Computed values

Q: What does MACE-MPA-0 (machine-learned potential) give for ordered Zr$_{0.6}$Ti$_{0.4}$O$_2$ in I4/mmm?
A: The formation energy is -3.20 eV/atom.

Q: What does SevenNet-0+D3(BJ) (machine-learned potential) give for Sr$_2$CdTeO$_6$ in C2/m?
A: The shear modulus (Hill average) is 32.30 GPa, the Young's modulus (Hill average) is 88.55 GPa, the Poisson's ratio (Hill average) is 0.371, the longitudinal speed of sound in a polycrystal is 5.083 km/s, the transverse speed of sound in a polycrystal is 2.305 km/s and the elastic Debye temperature is 321.3 K.

Q: What does DFT-PBEsol give for SrZrO$_3$ in R3m?
A: The mean electronic relative permittivity is 4.585, the long-wavelength refractive index (mean over directions) is 2.141 and the birefringence (extraordinary less ordinary index) is -0.012.

Q: What does DFT-HSE06 give for MnZn3SeTe3 in Amm2 (at 4 GPa)?
A: The calculated band gap is 1.71 eV.

Task: estimate the PET-OMAD-S (machine-learned potential) result for KNaSbNbO$_6$ in F$\bar{4}$3m (biaxial ε$_∥$ = -1.5%, (110) plane).
Answer: energy relative to the unstrained cell 6.104 meV/atom and mean in-plane stress, positive in tension -5.391 GPa

Task: estimate the PBE0@PBE result for Ga6P2As3Sb in Cm (+2.25% shear strain between [100] and [010]) (remark: doubtful: a single step from semilocal orbitals may not be sound here).
Answer: calculated band gap 1.47 eV

Q: What does PET-OMat-S+D3(BJ) (machine-learned potential) give for Ga$_6$N$_5$P in P$\bar{6}$m2 (remark: without LO-TO splitting)?
A: The highest zone-center phonon frequency is 775 cm-1.

Q: What does PET-OMAD-S (machine-learned potential) give for Ba$_4$BiAs in Cmcm (remark: without LO-TO splitting)?
A: The highest zone-center phonon frequency is 113 cm-1.

Task: estimate the DFT (LDA) result for WMo$_2$N$_3$ in P$\bar{3}$m1 (biaxial ε$_∥$ = +3%, (0001) plane).
Answer: density of states within about 0.4 eV of the Fermi level 0.466 states/eV per atom

Q: What does MACE-MPA-0 (machine-learned potential) give for Ge$_3$SSe$_2$ in P$\bar{3}$m1?
A: The shear modulus (Hill average) is 32.81 GPa, the Young's modulus (Hill average) is 84.08 GPa, the elastic constant C11 is 106.0 GPa, the elastic constant C12 is 34.76 GPa, the elastic constant C13 is 51.65 GPa and the elastic constant C33 is 88.28 GPa.

Task: estimate the HSE06@PBE result for ZrP$_2$S$_6$ in Fdd2 (biaxial ε$_∥$ = +1.2%, (100) plane).
Answer: calculated band gap 3.15 eV

Q: What does SevenNet-0 (machine-learned potential) give for Ba$_2$CuS$_3$ in P$\bar{6}$?
A: The elastic constant C11 is 29.86 GPa, the elastic constant C12 is 36.97 GPa, the elastic constant C13 is 8.46 GPa, the elastic constant C33 is 37.81 GPa and the elastic constant C44 is 4.34 GPa.

Task: estimate the MACE-MPA-0 (machine-learned potential) result for rock-salt TiC in Fm-3m (-2% uniaxial strain along [001]).
Answer: lowest optical phonon at the zone centre (negative if imaginary) 457.3 cm⁻¹

Q: What does MACE-MPA-0 (machine-learned potential) give for Ti2CO2 in I-4m2 (at 6 GPa)?
A: The volume is 11.7 Å³/atom.

Q: What does DFT-PBEsol give for CSi$_2$ in Cm?
A: The density is 2.899 g/cm³, the mean distance to the nearest neighbour is 1.909 Å, the lattice constant a is 14.71 Å, the lattice constant b is 3.248 Å, the lattice constant c is 6.732 Å and the β of the conventional cell is 103.7 °.

Q: What does DFT-PBE give for ordered CdSnS$_{1.5}$Te$_{0.5}$ in Pmmm?
A: The volume is 24.8 Å³/atom.

In the lab, unstrained LaCrGe3 (hexagonal, P63/mmc) shows a band gap of 0 eV (metallic, no gap).
Task: estimate the DFT-PBE result for LaCrGe$_3$ in P6$_3$/mmc (-3% axial strain in the [11$\bar{2}$0] direction).
Answer: calculated band gap 0.00 eV

Q: What does r²SCAN+rVV10 give for AlB$_2$As$_3$ in P3m1 (biaxial ε$_∥$ = +1.6%, (0001) plane)?
A: The density of states within about 0.4 eV of the Fermi level is 0.199 states/eV per atom, the energy relative to the unstrained cell is 8.422 meV/atom and the mean in-plane stress, positive in tension is 4.718 GPa.

Task: estimate the DFT-r2SCAN result for RbSnBr$_3$ in Pm$\bar{3}$m.
Answer: volume 39.3 Å³/atom

Q: What does MACE-MPA-0 (machine-learned potential) give for Sc5AlN6 in C2/m?
A: The bulk modulus is 209 GPa.

Q: What does DFT-PBE give for NiAgIn$_4$ in I422 (biaxial ε$_∥$ = -0.5%, (001) plane)?
A: The volume is 21.0 Å³/atom.

Q: What does LAK give for ordered Al$_{0.5}$In$_{0.5}$GaO$_3$ in P$\bar{3}$m1?
A: The hole mass (harmonic mean over directions) is 2.071 m_e.

As measured, SrSnO3 (Pnma) at ambient pressure has a volume of 13.07 Å³/atom (diffraction).
Q: What does PW91 give for SrSnO$_3$ in Pm$\bar{3}$m (at a pressure of 10 GPa)?
A: The volume is 12.9 Å³/atom.

Task: estimate the DFT (LDA) result for YGa2N3 in P-3m1.
Answer: formation energy -0.78 eV/atom

Q: What does SevenNet-l3i5 (machine-learned potential) give for ordered Mg$_{0.5}$Cd$_{0.25}$Zn$_{0.25}$O in Pm (biaxial ε$_∥$ = -1%, (001) plane)?
A: The volume is 13.3 Å³/atom.

Task: estimate the DFT-PBE result for Mg$_3$CdZn$_2$O$_6$ in Cm (biaxial ε$_∥$ = -2%, (001) plane).
Answer: longest distance from O to its first shell of neighbours 2.208 Å and strain normal to the (001) plane 2.114 %

Task: estimate the DFT-PBEsol result for CoFe in P$\bar{6}$m2.
Answer: density of states within about 0.2 eV of the Fermi level 1.732 states/eV per atom and mean Fermi velocity 2.513 10⁵ m/s

Q: What does DFT-r2SCAN give for AlB3N4 in P-43m?
A: The volume is 7.0 Å³/atom.

As measured, unstrained SrSi2 (I41/amd) has a volume of 22.63 Å³/atom (diffraction).
Task: estimate the DFT-PBE result for beta-SrSi$_2$ (biaxial ε$_∥$ = +0.75%, (001) plane).
Answer: volume 23.3 Å³/atom

Experimentally, unstrained ZrN (NaCl type, Fm-3m) has a density of 7.349 g/cm³ (X-ray density).
Q: What does DFT-PBEsol give for ZrN in P6$_3$/mmc (+0.5% axial strain in the [0001] direction)?
A: The lattice constant a is 3.166 Å, the lattice constant c is 5.677 Å, the density is 7.093 g/cm³, the mean distance to the nearest neighbour is 2.314 Å, the shortest distance from N to its first shell of neighbours is 2.314 Å and the longest distance from N to its first shell of neighbours is 2.314 Å.

Q: What does DFT-r2SCAN give for ordered Sn$_{0.5}$Ge$_{0.25}$Si$_{0.25}$ in Pmm2 (biaxial ε$_∥$ = -0.75%, (100) plane)?
A: The lattice constant a is 4.259 Å, the lattice constant b is 4.263 Å, the lattice constant c is 6.069 Å, the density is 5.095 g/cm³, the mean distance to the nearest neighbour is 2.550 Å and the shortest distance from Ge to its first shell of neighbours is 2.488 Å.

Task: estimate the DFT-PBEsol result for RhPtCu$_6$ in P$\bar{6}$m2.
Answer: volume 12.2 Å³/atom